NpAlGa (space group P6/mmm, hexagonal) (P6/mmm ordered phase, 20% dissimilar pairs) was studied in PET-OMat-S (machine-learned potential), where its atomic volume equals 19 Å^3/atom.
Pb<sub>5</sub>S<sub>2</sub>SeTe<sub>2</sub> (space group I4mm, tetragonal) (at 4 GPa) was studied in HSEsol, where its calculated energy band gap equals 0.3 eV.
Within r2SCAN+rVV10, Pt<sub>7</sub>Ag (space group Fm-3m, cubic) (remark: doubtful) is found to have a density of states N(E) averaged over approximately E<sub>F</sub> ± 0.2 eV of 1.200 states/eV per atom.
Within PET-OMat-S (machine-learned potential), Ag6Cu2Zn (space group Fmmm) is found to have a compression modulus of 97 GPa.
orthorhombic tridymite (SiO<sub>2</sub>) (space group C222<sub>1</sub>, orthorhombic) (shear strain of +1.8% between the [001] and [100] directions) was studied in DFT (r2SCAN), where its calculated lowest direct bandgap equals 6.321 eV. Experimentally, unstrained SiO2 (P42/mnm) has an optical gap of 8.75 eV (single crystal, 290 K, optical absorption threshold).
Zr2ScN (space group P63/mmc) was studied in rMS-RPBEl, where its calculated energy band gap equals 0.0 eV.
NaNCO (space group Cmcm, orthorhombic) was studied in r2SCAN+rVV10, where its compression modulus equals 33 GPa.
Co5CuAg6 (space group Cmmm) was studied in DFT (PBEsol), where its magnetization M equals 0.7 Bohr magnetons per atom.